[rev-vdW-DF2] ordered GaSe0.5S0.5 [R3m]: volume = 23.3 Å³/atom
[r2SCAN+D3(BJ)-ATM] YAl3O6 [C2/c]: volume = 10.6 Å³/atom
[DFT (r2SCAN)] YH2Cl [P6/mmm]: volume = 16.8 Å³/atom
[SevenNet-0 (machine-learned potential)] TiNi [Cmcm]: volume = 13.7 Å³/atom; vs measured: TiNi (P21/m): volume 13.68 Å³/atom (diffraction)